DFT results

titanium indium nitride (Ti₂In₂N) (R3̄m)
functional: r²SCAN
shear modulus: 57 GPa
Young's modulus: 145 GPa

barium thorium antimonide (BaThSb₂) (R3̄m)
functional: r²SCAN
shear modulus: 28 GPa
Young's modulus: 71 GPa

yttrium copper germanide (Y₃Cu₄Ge₄) (Immm)
functional: r²SCAN
shear modulus: 74 GPa
Young's modulus: 180 GPa

SrMn2Sb2 (I4/mmm)
functional: r²SCAN
shear modulus: 14 GPa
Young's modulus: 37 GPa

Ba₂HOI (Cmme)
functional: r2SCAN+rVV10
shear modulus: 14 GPa
Young's modulus: 36 GPa

Ho₂Fe₃Al intermetallic (R3̄m)
functional: r²SCAN
shear modulus: 57 GPa
Young's modulus: 141 GPa

AsTeBr (C2/m)
functional: r2SCAN+rVV10
shear modulus: 10 GPa
Young's modulus: 26 GPa

Fe₅Ir intermetallic (Cmmm)
functional: r²SCAN
shear modulus: 81 GPa
Young's modulus: 215 GPa

Ba₄AsS₂ (Cmcm), spin-unpolarized
functional: r²SCAN
shear modulus: 16 GPa
Young's modulus: 41.3 GPa

AlSiTe (R3̄m)
functional: r2SCAN+rVV10
shear modulus: 23 GPa
Young's modulus: 55 GPa

Cu (Fm3̄m), spin-unpolarized
functional: r²SCAN
shear modulus: 57.6 GPa
Young's modulus: 155 GPa
experimental value: Cu (Fm-3m): shear modulus 48.3 GPa (293 K, isotropic aggregate), Young's modulus 117 GPa (bulk material)

sulphohalite (Na₆(SO₄)₂ClF)
functional: r²SCAN
shear modulus: 30 GPa
Young's modulus: 74 GPa

La₂InGa₂ intermetallic (Cmmm)
functional: r²SCAN
shear modulus: 37 GPa
Young's modulus: 90 GPa

FeCo₅Ga₂ intermetallic (P4/mmm)
functional: r²SCAN
shear modulus: 97 GPa
Young's modulus: 248 GPa

HgC₄H₁₀S₂ (C2/c)
functional: r2SCAN+D4
shear modulus: 4 GPa
Young's modulus: 11 GPa

Be₂Si₂AsP₃ (C2)
functional: r²SCAN
shear modulus: 73 GPa
Young's modulus: 175 GPa

KBBr3 (P21/c)
functional: r²SCAN
shear modulus: 6 GPa
Young's modulus: 15 GPa

W₅Mn₄Ru intermetallic (P4/mmm)
functional: r²SCAN
shear modulus: 59 GPa
Young's modulus: 161 GPa

barium nitride (BaN₂) (C2/c), spin-unpolarized
functional: r²SCAN
shear modulus: 27.7 GPa
Young's modulus: 71.3 GPa

B3 AlAs
functional: r²SCAN
shear modulus: 45 GPa
Young's modulus: 113 GPa
experimental value: shear modulus 42.4 GPa, Young's modulus 116 GPa

strontium manganese titanium oxide (Sr₃MnTiO₇) (I4mm)
functional: r²SCAN
shear modulus: 94 GPa
Young's modulus: 235 GPa

wurtzite BP (P63mc)
functional: r²SCAN
shear modulus: 174 GPa
Young's modulus: 389 GPa
experimental value: BP (F-43m): shear modulus 157 GPa (polycrystal, derived from nanoindentation modulus and X-ray bulk modulus), Young's modulus 324 GPa

P2-NaCoO2 (P63/mmc)
functional: r2SCAN+rVV10
shear modulus: 98 GPa
Young's modulus: 246 GPa

manganese iron germanide (Mn₂Fe₃Ge) (P2/c)
functional: r²SCAN
shear modulus: 72 GPa
Young's modulus: 181 GPa